Simulation summary

zinc-blende GaSb (space group F-43m) (-3% uniaxial strain along [111]) was studied in PET-OMAD-S (machine-learned potential) (remark: without LO-TO splitting), where its highest phonon wavenumber at q = 0 (without LO–TO splitting) equals 223 cm^-1. In experiments on unstrained GaSb (zinc blende, F-43m), the highest zone-centre phonon is 225.6 cm⁻¹ (Raman scattering). A sheet of GaCl3 was studied in GGA-PBE (remark: doubtful; without LO-TO splitting), where its highest phonon wavenumber at q = 0 (without LO–TO splitting) equals 338 cm^-1.